- titanium orthosilicate in I4̄: DFT (r2SCAN) calculated bandgap energy 4.6 eV
- BeAg₂PbO₄ in I4̄: MACE-MPA-0 (machine-learned potential) (remark: without LO-TO splitting) highest phonon wavenumber at q = 0 (without LO–TO splitting) 591 1/cm
- zinc germanate in Imma: DFT-PBEsol V/N 10 Å^3/atom [experiment: Zn2GeO4 (R-3): volume = 13.41 Å³/atom (diffraction)]
- Ga₄Al₃P₃Sb₄ in R3m: DFT (LDA) V/N 24 Å^3/atom
- TaNbRu2 in P4/mmm: DFT-PBEsol minimum optical phonon frequency ω_min at the Γ point (imaginary modes negative) 110.6 1/cm
- Al7As2Sb5 in R3m, +1% uniaxial strain along [11-20]: DFT-PBEsol (remark: without LO-TO splitting) highest phonon wavenumber at q = 0 (without LO–TO splitting) 358 1/cm
- SrMn₂C₂ in I4/mmm: WC calculated bandgap energy 0.0 eV
- silicon in C2/m, ε_biax = +4.5% in the (001) plane: DFT (r2SCAN) strain-induced change in total energy 42.68 meV/atom, mean in-plane normal stress in the tension-positive convention 6.900 GPa
- TiV₂Ga₃ in Cmmm, +1.2% uniaxial deformation along [010]: DFT (r2SCAN) a-axis lattice constant 3.766 angstrom, length of lattice vector b 11.44 angstrom, c-axis lattice parameter 3.985 angstrom, crystal density 6.945 g/cc, average nearest-neighbor distance ⟨dNN⟩ 2.649 angstrom, shortest Ga–X distance (X in the first shell) 2.657 angstrom
- Cu2InAlS4 in I-42m, -3% uniaxial strain along [001]: DFT-PBEsol minimum optical phonon frequency ω_min at the Γ point (imaginary modes negative) 67.48 1/cm
- TaTiV2N4 in Pmm2: MACE-MPA-0 (machine-learned potential) (remark: without LO-TO splitting) highest phonon wavenumber at q = 0 (without LO–TO splitting) 558 1/cm
- MnPtAg in I4mm: OFR2 V/N 15 Å^3/atom
- CsCl-type RuSi in Pm-3m: DFT (r2SCAN) V/N 12 Å^3/atom
- W₂P₃ in P6₃/mmc: rVV10 heat of formation -0.1 eV/atom
- Cd₂SnSiBi₄ in I4̄: DFT-PBEsol density of states N(E) averaged over approximately EF ± 0.2 eV 0.089 states/eV per atom
- W₃MoRu₂ in P4/mmm: MACE-MPA-0 (machine-learned potential) (remark: doubtful: the cell is unstable against strain in DFT) single-crystal elastic constant C11 239.8 GPa, single-crystal elastic constant C12 339.6 GPa, single-crystal elastic constant C13 241.3 GPa, single-crystal elastic constant C33 373.7 GPa, single-crystal elastic constant C44 103.3 GPa
- CaLa₂ZrO₆ in R3: DFT (r2SCAN) bulk modulus B0 113 GPa
- W₃V in Fm3̄m: PET-OMat-S (machine-learned potential) V/N 15 Å^3/atom
- LaSc₂NC₂ in P3̄m1: MACE-MPA-0 (machine-learned potential) minimum optical phonon frequency ω_min at the Γ point (imaginary modes negative) 63.70 1/cm
- MgHg4SeTe4 in Imm2: PET-OMAD-S (machine-learned potential) bulk modulus B0 41 GPa
- Cu₂CdSiS₄ in Pc, at the lattice parameters of Cu₂ZnSiS₄: HSE12s calculated smallest direct gap 3.065 eV [experiment: unstrained Cu2CdSiS4 (orthorhombic, Pmn21): band gap = 2.45 eV]
- TaTiNb₄Si₄ in P4/m: DFT-PBEsol density of states N(E) averaged over approximately EF ± 0.2 eV 0.554 states/eV per atom
- Ba2InO3F in P4/nmm: vdW-DF3-opt1 V/N 17 Å^3/atom
- ZrAgSn in P6₃mc: hybrid DFT (HSE06) density of states N(E) averaged over approximately EF ± 0.2 eV 0.365 states/eV per atom
- Ti₄V in I4/m: HSE03 calculated bandgap energy 0.0 eV
- CaF2-type cobalt disilicide, -1% uniaxial deformation along [111]: DFT-PBEsol V/N 12 Å^3/atom [experiment: unstrained CoSi2 (Fm-3m): volume = 12.87 Å³/atom (diffraction)]
- Al4NAs2Bi in I-4: DFT (r2SCAN) (remark: without LO-TO splitting) highest phonon wavenumber at q = 0 (without LO–TO splitting) 548 1/cm
- CsNaC₂ in Pmmn: hybrid DFT (HSE06) calculated bandgap energy 4.7 eV
- TiCu₃ in Pm3̄m: hybrid DFT (HSE06) (remark: doubtful; without LO-TO splitting) highest phonon wavenumber at q = 0 (without LO–TO splitting) 235 1/cm
- InB₄N₅ in Imm2, under an applied pressure of 3 GPa: DFT-PBEsol (remark: without LO-TO splitting) highest phonon wavenumber at q = 0 (without LO–TO splitting) 1124 1/cm
- Nb₂Pd₃ in Immm, -3% uniaxial deformation along [010]: OFR2 density of states N(E) averaged over approximately EF ± 0.2 eV 0.726 states/eV per atom
- CsPbSb in P3m1: r2SCAN-L V/N 44 Å^3/atom